Simulation summary

With PBE+D3, we obtain for griceite (LiF) a volume per atom of 8.0 Å³/atom. Experiment gives LiF (Fm-3m) a volume of 8.17 Å³/atom (diffraction).

With PBE, we obtain for cubic Na2S a volume per atom of 23.6 Å³/atom. Experimentally, it has a volume of 23.39 Å³/atom (diffraction).

Calculations on Tl2TeI6 [P21/c, monoclinic] with vdW-DF3-opt2 yield a volume per atom of 39.7 Å³/atom. In experiments on it, the volume is 40.12 Å³/atom (diffraction).

With revPBE, we obtain for HoPt3 [Pm-3m, cubic] a volume per atom of 17.6 Å³/atom. Experiment gives it a volume of 16.78 Å³/atom (diffraction).

With RPBE, we obtain for α-ZrSi a volume per atom of 18.1 Å³/atom. As measured, it has a volume of 17.41 Å³/atom (diffraction).

With r²SCAN, we obtain for NaCl-type AgF a volume per atom of 14.9 Å³/atom. Experiment gives AgF (Fm-3m) a volume of 14.89 Å³/atom (diffraction).

With B3LYP, we obtain for LaCuOSe [P4/nmm, tetragonal] a volume per atom of 19.3 Å³/atom. Experiment gives it a volume of 18.19 Å³/atom (diffraction).

Calculations on Heusler Ni2VSn [Fm-3m, cubic] with B3LYP yield a volume per atom of 14.3 Å³/atom. When it is measured, the volume is 13.74 Å³/atom (diffraction).

With HSEsol, we obtain for Pr2Te4O11 [C2/c, monoclinic] a volume per atom of 15.2 Å³/atom. In the lab, it shows a volume of 14.89 Å³/atom (diffraction).

Calculations on BaGd2CuO5 [Pnma, orthorhombic] with PBE+D3 yield a volume per atom of 14.1 Å³/atom. Measurements on it find a volume of 14.16 Å³/atom (diffraction).

With rVV10, we obtain for chalcopyrite CdSiAs2 [I-42d] a volume per atom of 25.1 Å³/atom.

Calculations on KSb [P21/c] with rev-vdW-DF2 yield a volume per atom of 37.8 Å³/atom. Experimentally, it has a volume of 37.95 Å³/atom (diffraction).

With BEEF-vdW, we obtain for Ba2HgS5 [Pnma, orthorhombic] a volume per atom of 29.2 Å³/atom. In the lab, it shows a volume of 27.67 Å³/atom (293 K, diffraction).

Calculations on PrPt2 [Fd-3m, cubic] with r²SCAN yield a volume per atom of 19.7 Å³/atom. As measured, PrPt2 (Fd-3m) has a volume of 19.09 Å³/atom (diffraction).

With r²SCANh, we obtain for K2FeGe3Se8 [P21] a volume per atom of 29.8 Å³/atom. As measured, it has a volume of 28.22 Å³/atom (153 K, diffraction).

With LAK, we obtain for ErSi2 [P6/mmm] a volume per atom of 18.6 Å³/atom.

With revPBE+D3, we obtain for Be2C [Fm-3m, cubic] a volume per atom of 6.4 Å³/atom. In the lab, it shows a volume of 6.77 Å³/atom (diffraction).

Calculations on double perovskite Ba2MgWO6 [Fm-3m, cubic] with r²SCAN0 yield a volume per atom of 13.1 Å³/atom. Experimentally, it has a volume of 13.35 Å³/atom (diffraction).

Calculations on defect chalcopyrite HgIn2Se4 with LDA yield a volume per atom of 27.0 Å³/atom. Experimentally, it has a volume of 28.00 Å³/atom (diffraction).

With HSE06, we obtain for orthorhombic Ruddlesden–Popper La4Ni3O10 [Cmce, orthorhombic] a volume per atom of 12.2 Å³/atom. Experimentally, La4Ni3O10 (Cmce) has a volume of 12.16 Å³/atom (diffraction).

Calculations on Pb2MnO4 [P-421c] with PBE+U yield a volume per atom of 16.1 Å³/atom. Experiment gives Pb2MnO4 (P-421c) a volume of 14.98 Å³/atom (diffraction).

Calculations on B2 PdAl with AM05 yield a volume per atom of 14.1 Å³/atom.

With rev-vdW-DF2, we obtain for 1T-HfTe2 [P-3m1] a volume per atom of 29.9 Å³/atom.

With vdW-DF-cx, we obtain for VCl3 [R-3, rhombohedral] a volume per atom of 22.1 Å³/atom. In experiments on it, the volume is 22.62 Å³/atom (diffraction).